Calculated properties

rhombohedral GeTe by DFT-r2SCAN => volume per atom 27.7 Å^3/atom [lab value: GeTe (Fm-3m): volume 26.81 Å³/atom (diffraction)]
cubic BaTiO₃ [No. 221] by DFT-PBE => volume per atom 13.1 Å^3/atom [lab value: volume 12.89 Å³/atom (diffraction)]
Eu5NiSn3 [P63/mcm] by PBE+U => volume per atom 32.1 Å^3/atom
Al₂AsP [No. 115] by GFN1-xTB (tight binding) => volume per atom 21.4 Å^3/atom
GeSi₃O₈ [No. 5] by DFT (LDA) => volume per atom 13.7 Å^3/atom
Al₃P₂As [No. 156], ε_[0001] = -0.75%, uniaxial by MS2 => volume per atom 21.2 Å^3/atom
Sr₂TiPbO₆ [No. 225] by DFT-PBEsol => volume per atom 13.4 Å^3/atom
Ni₃Ag₃Ga₂ [No. 47] by MACE-MPA-0 (machine-learned potential) => volume per atom 14.3 Å^3/atom
WTiSe₄ [No. 187] by GFN1-xTB (tight binding) => volume per atom 18.8 Å^3/atom
CrN [I4/mmm] by CHGNet 0.3.0 (machine-learned potential) => volume per atom 9.0 Å^3/atom [lab value: CrN (Fm-3m): volume 8.92 Å³/atom (diffraction)]
GdCo₈Zn₃ [No. 160] by PBE+U => volume per atom 13.4 Å^3/atom
KLaTe₂ [No. 166] by DFT-PBEsol => volume per atom 37.5 Å^3/atom [lab value: volume 38.36 Å³/atom (diffraction)]
Al₂PSb [No. 156] by DFT (LDA) => volume per atom 23.9 Å^3/atom
Te₂SO₉ [No. 65], under an applied pressure of 8 GPa by DFT-PBE => volume per atom 12.7 Å^3/atom
In₃PAs₂ [No. 44] by PET-OMat-S (machine-learned potential) => volume per atom 28.5 Å^3/atom
Li₄H₃O₃Br [No. 11] by DFT-PBE => volume per atom 12.4 Å^3/atom [lab value: volume 12.19 Å³/atom (diffraction)]
Ir2PtNiSi4 [Pm] by DFT-PBEsol => volume per atom 13.8 Å^3/atom
Ge₄AlInN₂ [No. 187] by DFT-PBEsol => volume per atom 17.0 Å^3/atom
B3 ZnO, ε_[111] = +1.6%, uniaxial by PET-MAD-S 1.6+D3(BJ) (machine-learned potential) => volume per atom 11.7 Å^3/atom [lab value: unstrained ZnO (P63mc): volume 11.90 Å³/atom (293 K, diffraction)]
Li₂AgHF₂ [No. 164], biaxially strained by +3% in the (0001) plane by WC => volume per atom 10.6 Å^3/atom
La3Zn [Pm-3m] by SevenNet-l3i5 (machine-learned potential) => volume per atom 30.7 Å^3/atom
Sr₂RuTaO₆ [No. 123] by MACE-MPA-0 (machine-learned potential) => volume per atom 13.3 Å^3/atom
zinc-blende AlN by DFT-r2SCAN => volume per atom 10.4 Å^3/atom [lab value: AlN (P63mc): volume 10.43 Å³/atom (diffraction)]
SiGe [No. 166] by DFT-PBE => volume per atom 22.1 Å^3/atom
SiO₂ [No. 46], biaxially strained by -0.8% in the (001) plane by PET-MAD-S 1.6 (machine-learned potential) => volume per atom 17.5 Å^3/atom [lab value: unstrained SiO2 (P3221): volume 12.56 Å³/atom (diffraction)]
PtFeNi6 [Fm-3m] by DFT-PBEsol => volume per atom 11.2 Å^3/atom
PbNbO₃ [No. 221] by DFT-PBE => volume per atom 13.6 Å^3/atom
PdCoOS [No. 160], ε_[0001] = -1.2%, uniaxial by AM05 => volume per atom 12.6 Å^3/atom
B₆N₅P [No. 189], under an applied pressure of 4.5 GPa by rev-vdW-DF2 => volume per atom 9.1 Å^3/atom
Sn₅Si₇ [No. 8] by DFT-r2SCAN => volume per atom 25.8 Å^3/atom
Hf3GeSi2N8 [Pm] by PET-OMAD-S (machine-learned potential) => volume per atom 13.3 Å^3/atom
Cr₂FeCoO₆ [No. 146], biaxially strained by -1% in the (112̄0) plane by SevenNet-0 (machine-learned potential) => volume per atom 10.2 Å^3/atom